Simulation summary

Sn₃Se₂Te (Immm, orthorhombic), (100) facet, film thickness 8.7 Å
functional: r²SCAN
ionization potential: 4.48 eV

Hg₃AsSe₃SI (P6₃mc, hexagonal), two-dimensional (2D) nanosheet, 1 ML
functional: r²SCAN+D3(BJ)
remark: doubtful
ionization potential: 5.97 eV

alpha-SnSe (Pnma), sheet, 3 layers
functional: LDA
ionization potential: 4.69 eV
observed: SnSe (orthorhombic (GeS-type, Pnma)): ionisation energy = 4.92 eV ((100) face, XPS secondary cut-off)

Si3H, sheet
functional: PBE+D3
ionization potential: 4.63 eV

PbGeS₃ (P2₁/c, monoclinic), two-dimensional (2D) nanosheet, 2-layer-thick film
functional: rev-vdW-DF2
ionization potential: 6.07 eV

brookite (titanium dioxide), (010) facet, film thickness 13.8 Å
functional: HSE06
ionization potential: 8.83 eV
observed: TiO2 (anatase, I41/amd): ionisation energy = 7.3 eV (valence band maximum relative to vacuum)

rock salt cadmium sulfide, (001) facet, film thickness 13.6 Å
functional: LAK
ionization potential: 5.38 eV
observed: CdS (P63mc): ionisation energy = 7.21 eV

GeBiSbSe₄ (R3m, rhombohedral), two-dimensional (2D) nanosheet, 1 ML
functional: r²SCAN+rVV10
remark: doubtful
ionization potential: 5.12 eV

AgCuIn₂S₄ (I-4, tetragonal), (100) facet, film thickness 14.0 Å
functional: PBE+D3(BJ)
ionization potential: 4.98 eV

Ta2O5 (Cmmm), (010) surface, 13.0 Å film
functional: PBE0@PBE
ionization potential: 7.21 eV

ordered In₀.₆Ga₀.₄As₀.₂Sb₀.₈ (R3m, rhombohedral), (11-20) facet, film thickness 6.8 Å
functional: revPBE+D3(BJ)
ionization potential: 4.49 eV

WZ aluminum arsenide, (11-20) facet, film thickness 16.0 Å
functional: r²SCAN
ionization potential: 5.62 eV
observed: AlAs (F-43m): ionisation energy = 6 eV

ordered InSe₀.₅S₀.₅ (R3m, rhombohedral), two-dimensional (2D) nanosheet, 3-layer-thick film
functional: PBEsol+D3(BJ)
remark: doubtful
ionization potential: 5.94 eV

BeZnO₂ (I-42d, tetragonal), (110) facet, film thickness 7.5 Å
functional: PBEsol
ionization potential: 6.32 eV

chalcopyrite cadmium germanium arsenide, (110) facet, film thickness 6.3 Å
functional: r²SCAN
ionization potential: 5.35 eV

MgHgTe2 (R3m), (11-20) surface, 6.9 Å film
functional: HSE06@PBE
ionization potential: 5.67 eV

Na₂CdSnSe₄ (C2/m, monoclinic), (010) facet, film thickness 9.9 Å
functional: PBE0@PBE
ionization potential: 5.84 eV

Li2CaSiO4 (I-42m), (100) surface, 12.6 Å film
functional: r²SCAN
ionization potential: 7.13 eV

ordered Zr₀.₅Ti₀.₅O₂ (Pmn2₁, orthorhombic), (100) facet, film thickness 7.8 Å
functional: r²SCAN
ionization potential: 7.67 eV

ordered In₀.₅Al₀.₅N (P3m1, trigonal), (11-20) facet, film thickness 8.3 Å
functional: PBE0@PBE
ionization potential: 6.50 eV

Ga₂NP (R3m, rhombohedral), (11-20) facet, film thickness 5.3 Å
functional: PBEsol
ionization potential: 5.21 eV

Li₃AgPCl (R3m, rhombohedral), (11-20) facet, film thickness 3.5 Å
functional: HSE06@PBE
ionization potential: 3.87 eV

magnesium silicon nitride (MgSiN₂) (P3m1, trigonal), (11-20) facet, film thickness 9.3 Å
functional: HSE06@PBE
ionization potential: 5.66 eV

hafnium oxide (HfO₂), (100)-oriented slab, ~9 Å thick, outermost Hf replaced by Zr
functional: HSE06
ionization potential: 5.96 eV